DFT results

monoclinic Rb2AgPO4 [P2_1/m, No. 11], at 6 GPa | PBEsol | V/N 14.8 Å³ per atom
tetragonal TiVCu3Cd3 [P4mm, No. 99], on the lattice of TiVCu3In3 | PBEsol | mean distance to the closest neighbouring atom 2.626 Å | ⟨dNN⟩ (Cd site, 13-fold coordination) 2.967 Å
trigonal MoSi2C3 [P3m1, No. 156] | PET-MAD-S 1.6 (machine-learned potential) | enthalpy of formation 0.03 eV per atom
tetragonal La2CoHfO6 [P4/mmm, No. 123] | AM05 | average DOS within approximately ±0.2 eV of the Fermi level 0.176 states/eV per atom | spin polarisation in the vicinity of the Fermi level -20.45 % | maximum site-projected spin moment 0.430 Bohr magnetons
GeMo3C3Sn [P3m1], at 10 GPa | PBE | lattice parameter a 3.432 Å | c 11.52 Å | calculated density 7.281 g/cm^3 | mean distance to the closest neighbouring atom 2.068 Å | minimum first-shell distance around C 1.949 Å | maximum distance from C to its first-shell neighbors 2.204 Å
cubic BN [Fm-3m, No. 225] | LDA (VWN) (remark: doubtful: it includes the strain energy of another functional's geometry) | energy per atom referenced to the P-6m2 structure 1665 meV per atom
monoclinic HfZr2Ti3N6 [Cm, No. 8], +1.5% biaxial strain in the (001) plane | r²SCAN | maximum distance from N to its first-shell neighbors 2.306 Å | lattice strain perpendicular to the (001) planes -0.804 %
orthorhombic InGaAlN3 [Imm2, No. 44], +3.6% biaxial strain in the (001) plane | PET-OMat-S (machine-learned potential) | strain energy per atom 19.59 meV per atom | average in-plane stress (tensile positive) 6.645 GPa
rhombohedral Pt3NiAl4 [R3, No. 146] | PBE | computed electronic band gap 0.00 eV
NiAs-type ScTe [P6_3/mmc, No. 194], +2% biaxial strain in the (0001) plane | PBE (remark: without LO-TO splitting) | ω_max(Γ) 210 cm⁻¹
Ba2BiSbO6 [Fm-3m], -1.2% biaxial strain in the (001) plane | PBEsol+D3 (remark: doubtful) | hole eff. mass (directional harmonic avg.) 0.669 m_e
Sr2InCrO5 [Ima2] | PBE+U | enthalpy of formation -2.60 eV per atom
Ba2GaTaO6 [P4/mmm] | PBE (remark: doubtful) | hole eff. mass (directional harmonic avg.) 1.480 m_e
monoclinic ordered In0.5Ga1.5O3 [Cm, No. 8], at 6 GPa | PBEsol | average electron effective mass 0.21 m_e
orthorhombic PbTiCSn [Pmm2, No. 25], at 1 GPa | PBE+D3(BJ) | maximum distance from Sn to its first-shell neighbors 2.145 Å | volumetric strain -1.423 %
orthorhombic SnCSi2O8 [Imm2, No. 44] | PBEsol (remark: doubtful) | hole eff. mass (directional harmonic avg.) 1.691 m_e
monoclinic AlV3O6 [Pm, No. 6] | PBEsol | average DOS within approximately ±0.2 eV of the Fermi level 0.521 states/eV per atom | spin polarisation in the vicinity of the Fermi level 65.17 % | maximum site-projected spin moment 2.054 Bohr magnetons
rhombohedral Ca3BN2Br3 [R32, No. 155], +1% biaxial strain in the (0001) plane | PET-MAD-S 1.6 (machine-learned potential) | V/N 25.2 Å³ per atom
tetragonal KMgScN2 [P-4m2, No. 115], +2.4% uniaxial strain along [001], other dimensions held | PBE0+D3(BJ)-ATM | computed lowest direct band-gap energy E_dir 4.079 eV
thortveitite-type In2Si2O7, +1.5% biaxial strain in the (100) plane | PET-OMat-S (machine-learned potential) | V/N 12.6 Å³ per atom [experimental value: unstrained In2Si2O7 (C2/m): volume 11.89 Å³/atom (300 K, diffraction)]
orthorhombic NbWGeSi3 [Amm2, No. 38], +2.4% biaxial strain in the (100) plane | PET-OMat-S (machine-learned potential) | strain energy per atom 23.42 meV per atom | average in-plane stress (tensile positive) 9.947 GPa
tetragonal MoSiC2 [P-4m2, No. 115] | PET-MAD-S 1.6 (machine-learned potential) | VRH shear modulus G 56.07 GPa | Young's modulus E in the Hill approximation 153.3 GPa | stiffness matrix element C11 272.9 GPa | stiffness matrix element C12 125.2 GPa | stiffness matrix element C13 169.7 GPa | stiffness matrix element C33 260.3 GPa
orthorhombic Sr2HfTiO6 [Amm2, No. 38] | r²SCAN (remark: doubtful) | minimum first-shell distance around Ti 1.856 Å
Ge4SSe3 [Pm], +0.5% biaxial strain in the (001) plane | rev-vdW-DF2 | computed lowest direct band-gap energy E_dir 1.031 eV